With DFT (PBEsol), we obtain for Hf2FeCd [No. 123] a density of states within about 0.2 eV of the Fermi level of 1.008 states/eV per atom and a mean Fermi velocity of 2.926 10⁵ m/s.
Calculations on TaMo2O8 [P-3m1] with LAK yield a density of states within about 0.4 eV of the Fermi level of 0.288 states/eV per atom.
Calculations on YNi2Zn [No. 51] with r2SCAN meta-GGA yield a volume of 15.9 Å³/atom.
Calculations on scandium disilicide (ScSi2) [No. 63] with r²SCAN-L yield an energy of formation of -0.45 eV/atom.
Calculations on CoWAs2 [P63/mmc] with PET-OMat-S (machine-learned potential) yield an energy of formation of -0.08 eV/atom.
Calculations on PbSbSe2I [C2/m] (at 6 GPa) with PET-MAD-S 1.6+D3(BJ) (machine-learned potential) yield a volume of 28.2 Å³/atom.
Calculations on Mn13Fe3 [No. 38] (+2.4% equibiaxial strain in (100), other strain components zero) with DFT (PBEsol) (remark: doubtful) yield a net moment of 0.04 μB/atom.
With BEEF-vdW, we obtain for LaOsAl4 [No. 51] ((010)-plane biaxial strain: +2.4%) a density of states within about 0.4 eV of the Fermi level of 0.424 states/eV per atom and a mean in-plane stress, positive in tension of 3.106 GPa.
Calculations on Mo2Re2S5TeSe2 [No. 6] (+0.5% strain applied along the [100] axis) with r²SCAN+D3(BJ) yield a longest distance from Mo to its first shell of neighbours of 2.729 Å and a mean transverse strain of -0.085 %.
Calculations on Ti4MoWNi2 [No. 123] with DFT (PBEsol) (remark: without LO-TO splitting) yield a top optical phonon of 310 cm-1.
Calculations on MnCoIn [No. 107] with r2SCAN meta-GGA yield a volume of 15.2 Å³/atom.
With SevenNet-0 (machine-learned potential), we obtain for Al2SnSe [No. 122] an elastic constant C44 of 15.02 GPa, a Poisson's ratio (Hill average) of 0.372, a longitudinal speed of sound in a polycrystal of 3.950 km/s, a transverse speed of sound in a polycrystal of 1.784 km/s and an elastic Debye temperature of 201.6 K.
With HSE06 hybrid DFT, we obtain for InYSe2 [No. 67] a calculated band gap of 0.00 eV.
Calculations on Fe4CoNi3 [No. 99] (+3% equibiaxial strain in (100), other strain components zero) with MEAM (force field) yield an energy relative to the unstrained cell of 24.77 meV/atom and a mean in-plane stress, positive in tension of 10.67 GPa.
With BEEF-vdW, we obtain for Ta5Rh [No. 65] (+3% strain applied along the [100] axis) a calculated band gap of 0.00 eV.
Experimentally, unstrained Bi2Te2Se (R-3m) has a = 4.281, c = 29.922 Å (powder X-ray diffraction). Experimentally, unstrained Bi2Te2Se (kawazulite, R-3m) has a density of 8.08 g/cm³ (calculated from X-ray cell). Calculations on tetradymite-type Bi2Te2Se [R-3m] (-0.75% uniaxial strain along [1-100]) with HSE06+D3 yield a lattice constant a of 4.268 Å, a lattice constant c of 30.73 Å, a density of 7.696 g/cm³, a mean distance to the nearest neighbour of 3.034 Å, a shortest distance from Se to its first shell of neighbours of 3.082 Å and a longest distance from Se to its first shell of neighbours of 3.087 Å.
Calculations on Hf2MoPt [No. 123] with HSE06 hybrid DFT yield an elastic Debye temperature of 263.0 K.
With HSE06 hybrid DFT, we obtain for Ge6SnSi3C6 [Pm] (+2% biaxial strain in the (001) plane, other dimensions held) (remark: doubtful: two programs disagree under PBEsol) an energy relative to the unstrained cell of 13.02 meV/atom.
With DFT (PBEsol), we obtain for MgHf4Co5 [P4/mmm] a calculated band gap of 0.00 eV.
Calculations on W2AuAl [I4/mmm] with DFT-LDA yield a density of states within about 0.2 eV of the Fermi level of 0.638 states/eV per atom and a mean Fermi velocity of 4.365 10⁵ m/s.
Calculations on Rb2AgCrI6 [P-3m1] (no spin) with r2SCAN meta-GGA yield a volume of 39.3 Å³/atom.
With DFT (PBEsol), we obtain for Hg3Zn4Te7 [No. 160] (R3m-ordered, unlike-pair fraction 14%) an energy of formation of -0.27 eV/atom.
Calculations on Mg2HgZnS4 [I-42m] (+1.5% shear strain between [100] and [001]) with vdW-DF-cx yield a mean electron mass of 0.19 m_e.
Calculations on HfZr2PtAu2Al3 [No. 38] with SevenNet-0 (machine-learned potential) (remark: without LO-TO splitting) yield a top optical phonon of 337 cm-1.
Calculations on Hg3Zn3S4Te2 [P3m1] with PET-OMat-S (machine-learned potential) yield a bulk modulus of 46 GPa.
Calculations on Na2TeCl4Br2 [No. 139] with OFR2 yield a mean electron mass of 0.45 m_e.
With r2SCAN meta-GGA, we obtain for pre-perovskite lead titanate (pressurized to 10 GPa) a mean electron mass of 1.05 m_e.
Calculations on IrPb2 [No. 12] with MACE-MPA-0 (machine-learned potential) yield a bulk modulus of 74 GPa.
With DFT-LDA, we obtain for CSe2 [P42/mnm] (at 0.5 GPa, started as P41212) an enthalpy relative to the Cmce structure of 29.66 meV/atom.
Calculations on zirconium ditelluride (ZrTe2) [No. 186] with HSE06 hybrid DFT yield a calculated band gap of 0.00 eV.
Calculations on MgPbSn2Te4 [No. 10] with r2SCAN meta-GGA yield a lattice constant a of 7.718 Å, a lattice constant b of 4.476 Å, a lattice constant c of 7.772 Å, a density of 6.420 g/cm³ and a mean distance to the nearest neighbour of 3.113 Å.
With PBEsol+D3(BJ), we obtain for carbon dioxide-III (pressurized to 4 GPa) a mean electron mass of 1.35 m_e.